Simulation summary

At the r²SCAN-L level, Cu2GeS2Te [Imm2, orthorhombic] (-2% uniaxial strain along [010]) shows a volume of 20.9 Å³ per atom.

According to DFT-PBEsol, Ta3W2Ti [P3m1] has a volume of 16.6 Å³ per atom.

At the optB88-vdW level, CuHfGe [P6_3/mmc, hexagonal] shows a volume of 16.2 Å³ per atom.

At the DFT-r2SCAN level, Zn4MoZr [F-43m, cubic] shows a volume of 14.9 Å³ per atom.

At the DFT-HSE06 level, ZnLaSbN [R3m, rhombohedral] shows a volume of 23.1 Å³ per atom.

According to MACE-MPA-0 (machine-learned potential), CuAgZnSiSTe3 [P1] (-1.6% biaxial strain in the (001) plane) has a volume of 26.4 Å³ per atom.

At the HISS+SOC level, AgPt5 [Cmmm, orthorhombic] shows a volume of 15.3 Å³ per atom.

In the lab, unstrained PdSi (Pnma) shows a volume of 14.51 Å³/atom (diffraction). At the DFT-PBEsol level, MnP-type palladium monosilicide [Pnma, orthorhombic] (-1% biaxial strain in the (001) plane) shows a volume of 14.4 Å³ per atom.

According to DFT-PBEsol, molybdenum tetraphosphide [C2/c, monoclinic] has a volume of 15.9 Å³ per atom.

At the DFT (LDA) level, Pd2Ta3 [I4/mmm, tetragonal] shows a volume of 15.9 Å³ per atom.

At the DFT-PBEsol level, ScCuIn [P63/mmc] shows a volume of 18.2 Å³ per atom.

Measurements on MgTe (P63mc) find a volume of 33.00 Å³/atom (diffraction). According to rev-vdW-DF2, MgTe [P-3m1] has a volume of 33.1 Å³ per atom.

At the r²SCAN+SOC level, Na2KSbSeS3 [Cm, monoclinic] shows a volume of 26.9 Å³ per atom.

At the PET-OMAD-S (machine-learned potential) level, SnAl2ZnP4 [I-42m, tetragonal] shows a volume of 21.3 Å³ per atom.

When unstrained CaTe (Fm-3m) is measured, the volume is 31.93 Å³/atom (diffraction). According to DFT (LDA), calcium monotelluride [P6_3/mmc, hexagonal] (+1.5% uniaxial strain along [1-100]) has a volume of 30.5 Å³ per atom.

According to DFT-HSE06, Ga2AlZn9 [P-1, triclinic] has a volume of 15.9 Å³ per atom.

At the SCAN+rVV10 level, AlAu2 [Cmmm, orthorhombic] shows a volume of 15.9 Å³ per atom.

According to DFT-r2SCAN, Al2PSb [R3m, rhombohedral] (at 2 GPa) has a volume of 24.1 Å³ per atom.

At the DFT-r2SCAN level, SrMgSb [I4/mmm] shows a volume of 29.7 Å³ per atom.

At the HISS level, In3GaPAs3 [Pmm2, orthorhombic] shows a volume of 25.7 Å³ per atom.

According to DFT-r2SCAN, SnSi2Ge2O9 [C2, monoclinic] has a volume of 12.0 Å³ per atom.

According to DFT-r2SCAN, TlPdMg4 [I422, tetragonal] has a volume of 21.1 Å³ per atom.

According to GFN1-xTB (tight binding), 3R-MoSSe [R3m] (remark: doubtful: it relaxed to a cell whose proportions differ from the given one's by over 8%) has a volume of 18.8 Å³ per atom.

At the HISS level, AlV2 [Cmcm, orthorhombic] (+1% biaxial strain in the (010) plane) shows a volume of 13.6 Å³ per atom.

As measured, Cs2O (R-3m) has a volume of 33.10 Å³/atom (diffraction). At the PET-OMAD-S (machine-learned potential) level, cesium monoxide [Fm-3m, cubic] shows a volume of 29.0 Å³ per atom.

At the DFT-r2SCAN level, GaZr3 [Pmmn, orthorhombic] shows a volume of 20.9 Å³ per atom.

According to DFT (LDA), Ga2AlSb3 [P3m1] has a volume of 28.1 Å³ per atom.

At the CHGNet 0.3.0 (machine-learned potential) level, Ni2LaSi2 [I4/mmm, tetragonal] shows a volume of 16.4 Å³ per atom.

At the PET-OMAD-S (machine-learned potential) level, HgMgSe2 [Pmn2_1, orthorhombic] shows a volume of 27.4 Å³ per atom.

According to DFT-r2SCAN, CuCo2Si2 [P4/mbm, tetragonal] has a volume of 11.0 Å³ per atom.

According to DFT-r2SCAN, Cu7Au [Fm-3m, cubic] has a volume of 12.3 Å³ per atom.

According to AM05, KMgBiBr6 [P312] has a volume of 34.6 Å³ per atom.